Calculated properties

Q: What does r2SCAN give for In3O4I (space group P4/mmm)?
A: The mean atomic volume is 17 A^3/atom.

Q: What does PBEsol give for Rb2GeCl5Br (space group I4mm)?
A: The electron effective mass m* is 0.47 m_0.

Task: estimate the PBEsol result for Ge4STe3 (space group R-3m) (remark: without LO-TO splitting).
Answer: highest optical phonon frequency at Γ 203 cm-1

Q: What does PBEsol give for FrCdCl3 (space group P63/mmc)?
A: The mean atomic volume is 30 A^3/atom.

Q: What does HSE06 give for Cd3BeS2Se2 (space group R3m) (-0.5% biaxial strain parallel to (10-10))?
A: The computed lowest direct bandgap is 1.843 eV.

Task: estimate the LDA result for Y4Te3S4 (space group C2/m).
Answer: polycrystalline shear modulus in the Voigt-Reuss-Hill approximation 29.39 GPa, isotropic Young's modulus in the Voigt–Reuss–Hill (VRH) scheme 76.13 GPa, VRH Poisson's ratio 0.295, polycrystalline P-wave velocity 4.467 km/s and shear sound speed (polycrystalline) 2.407 km/s

Q: What does LDA (VWN) give for TePI (space group P3m1)?
A: The computed bandgap energy is 0.8 eV.

Task: estimate the rSCAN result for PdSrH2 (space group R-3m).
Answer: electron effective mass m* 0.27 m_0

Task: estimate the optB88-vdW result for VMoB4 (space group Immm).
Answer: D(E) averaged from about 0.2 eV below to about 0.2 eV above E_F 0.457 states/eV per atom

Q: What does OFR2 give for VRh2Pt (space group P4/mmm)?
A: The mean atomic volume is 14 A^3/atom.

Q: What does rMS-RPBEl give for NiLiMg2 (space group P4/mmm) (remark: doubtful)?
A: The average electron speed at the Fermi level is 4.892 10⁵ m/s.

Q: What does PBEsol give for V5Mo (space group P-3m1) (remark: without LO-TO splitting)?
A: The highest optical phonon frequency at Γ is 286 cm-1.

In experiments on unstrained Cs3Bi2Br9 (P-3m1), the volume is 38.79 Å³/atom (diffraction).
Q: What does r2SCAN give for cesium bismuth bromide (space group P-3m1) (-3% biaxial strain parallel to (0001))?
A: The mean atomic volume is 38 A^3/atom.

Q: What does PET-OMat-S (machine-learned potential) give for orthorhombic tungsten monoboride (uniaxial strain ε = +1.2% along [010])?
A: The lowest zone-centre optic mode frequency (negative when imaginary) is 148.6 cm-1.

Experiment gives unstrained HfO2 (monoclinic, P21/c) a smallest direct gap of 5.61 eV (powder, 300 K, diffuse reflectance).
Q: What does HSE06 give for hafnium oxide (space group P42/nmc) (uniaxial strain ε = +3% along [001])?
A: The computed lowest direct bandgap is 6.474 eV, the E_strained − E_unstrained is 8.122 meV/atom and the tension-positive uniaxial stress is 7.951 GPa.

Experimentally, ZnMgO2 (alloy, P63mc) has a band gap of 4.5 eV (film).
Q: What does HSE06 give for ZnMgO2 (space group I41/amd) ((001) plane strained biaxially by -2.25%, remaining dimensions unchanged)?
A: The computed lowest direct bandgap is 5.188 eV.

Q: What does Hartree-Fock give for Ag2K3CsSb2 (space group Pm)?
A: The polycrystalline shear modulus in the Voigt-Reuss-Hill approximation is 6.17 GPa, the isotropic Young's modulus in the Voigt–Reuss–Hill (VRH) scheme is 16.06 GPa, the frequency of the highest optical mode at Γ in the computed cell is 164.3 cm-1, the ΔE_mix vs. Cmcm K2AgSb and Cmcm Cs2AgSb is 15.53 meV/atom, the VRH Poisson's ratio is 0.301 and the polycrystalline P-wave velocity is 2.515 km/s.

Q: What does PBEsol give for Fe3SnGe2 (space group P6/mmm) (-1.5% [11-20] uniaxial strain, lateral dimensions fixed) (remark: without LO-TO splitting)?
A: The highest optical phonon frequency at Γ is 320 cm-1.

Task: estimate the r2SCAN result for RbSbTe2 (space group R-3m).
Answer: volumetric mass density 5.088 g/cc, mean nearest-neighbor separation 3.250 angstrom, a-axis length 4.509 angstrom, c-axis length 25.71 angstrom and mean bond length between the Rb site and its 6 nearest neighbours 3.667 angstrom

Q: What does PET-OMAD-S (machine-learned potential) give for SnCd2Ti (space group P4/mmm)?
A: The bulk modulus K is 84 GPa.

Q: What does HSE12 give for Ag5Si (space group Amm2)?
A: The mean atomic volume is 17 A^3/atom.

Q: What does PET-MAD-S 1.6 (machine-learned potential) give for RuNbZrC (space group P-6m2) (remark: without LO-TO splitting)?
A: The highest optical phonon frequency at Γ is 557 cm-1.

Q: What does SevenNet-l3i5 (machine-learned potential) give for CaAg5Si (space group P4/mmm)?
A: The bulk modulus K is 58 GPa.

Q: What does RS-DDH give for indium tantalate (space group C2/m) (uniaxial strain ε = +0.75% along [010])?
A: The computed lowest direct bandgap is 6.510 eV.

Task: estimate the r2SCAN result for Zr2LiS4 (space group P2/m).
Answer: e-ph coupling constant 0.506 and mean free path l_e of conduction electrons at 300 K 3.120 nm

Measurements on unstrained InAs (F-43m) find a volume of 27.79 Å³/atom (diffraction).
Q: What does GFN1-xTB (tight binding) give for wurtzite indium arsenide (uniaxial strain ε = +0.8% along [0001])?
A: The mean atomic volume is 28 A^3/atom.

Task: estimate the SOGGA result for AlB2-type chromium diboride (space group P6/mmm) (+2.25% biaxial strain parallel to (11-20)).
Answer: lowest zone-centre optic mode frequency (negative when imaginary) 401.2 cm-1

Task: estimate the HSE06 result for GaInPSb (space group R3m).
Answer: D(E) averaged from about 0.2 eV below to about 0.2 eV above E_F 0.035 states/eV per atom

Q: What does r2SCAN give for AlIn2P2As (space group I-4m2)?
A: The mean atomic volume is 25 A^3/atom.

Q: What does mBJ give for LaSb2O4Cl (space group P4/mmm)?
A: The computed bandgap energy is 1.4 eV.

Q: What does PBEsol give for Ru2MoNb3 (space group Cmmm) (-0.75% biaxial strain parallel to (001))?
A: The D(E) averaged from about 0.2 eV below to about 0.2 eV above E_F is 0.742 states/eV per atom, the E_strained − E_unstrained is 2.119 meV/atom and the average of the two in-plane principal stresses (tension taken as positive) is -2.799 GPa.

Task: estimate the r2SCAN result for KLi2BP2 (space group I4/mmm).
Answer: orientationally averaged effective hole mass (harmonic average) 0.508 m_0